[DFT-LDA] HfNbC2 (P-6m2): average DOS within approximately ±0.4 eV of the Fermi level = 0.283 states/eV per atom
[GGA-PBEsol] Cd4MgZnN4 (P4/nmm), (2+2) SL: mass density = 6.715 g cm⁻³, average nearest-neighbor distance ⟨dNN⟩ = 2.092 angstrom, a = 3.380 angstrom, lattice parameter c = 25.78 angstrom, mean separation ⟨d⟩ between zinc and its 2 closest neighbors = 1.836 angstrom, mean separation ⟨d⟩ between magnesium and its 2 closest neighbors = 1.958 angstrom
[GGA-PBE] MgFeS2O8 (C2/m), (1+1) SL: mean separation ⟨d⟩ between iron and its 6 closest neighbors = 2.172 angstrom, mean separation ⟨d⟩ between magnesium and its 6 closest neighbors = 2.113 angstrom
[PBE+D3(BJ)] SbBiSeTe2, atomically thin sheet, bilayer, one layer rotated by 180°, Te directly above Te: computed band gap = 0.56 eV
[rev-vdW-DF2] ordered W0.5Mo0.5S2 (P-6m2): Voigt–Reuss–Hill shear modulus = 41.17 GPa, Hill Young's modulus EH = 100.3 GPa, elastic stiffness c11 = 234.2 GPa, elastic stiffness c12 = 55.87 GPa, elastic stiffness c13 = 11.15 GPa, elastic stiffness c33 = 53.18 GPa
[GGA-PBE] wurtzite CdTe (P63mc): average electron effective mass = 0.06 m_e; vs lab value: CdTe (phase not stated): electron mass 0.096 m_e (zone-centre band edge, estimated for 0 K)
[BLYP] ordered Cd0.5Mg0.5O (P-4m2) (remark: doubtful: it includes the strain energy of another functional's geometry): enthalpy of formation = -1.97 eV per atom
[r²SCAN] YGe2 (P6/mmm): computed band gap = 0.00 eV; vs lab value: YGe2 (Cc (tetragonal), I41/amd): band gap 0 eV (a metal, no gap)
[CHGNet 0.3.0 (machine-learned potential)] dhcp Au: cell volume per atom = 18.1 Å^3/atom; vs lab value: Au (Fm-3m): volume 16.88 Å³/atom (293 K, diffraction)
[MACE-MPA-0 (machine-learned potential)] KLaSb (Imm2): cell volume per atom = 35.5 Å^3/atom
[r²SCAN] ordered Sc0.5In0.5N (P3m1), (3+3) SL: average electron effective mass = 0.21 m_e
[GGA-PBEsol] Zr2TaTiSi4 (Pm), (2+2) SL: enthalpy of formation = -0.84 eV per atom
[DFT-LDA] SbAlNAs (P3m1): computed band gap = 0.00 eV
[GGA-PBE] TiGe (F-43m): mass density = 4.005 g cm⁻³, average nearest-neighbor distance ⟨dNN⟩ = 2.532 angstrom, a = 5.846 angstrom, mean separation ⟨d⟩ between titanium and its 4 closest neighbors = 2.532 angstrom; vs lab value: TiGe (orthorhombic, Pmm2): density 5.86 g/cm³
[GGA-PBEsol] SiTe2, sheet, two layers, parallel, Te over Si: E_vac − EF = 4.87 eV
[GGA-PBE] Hf2NbWO8 (P1), (1+1) SL: enthalpy of formation = -2.76 eV per atom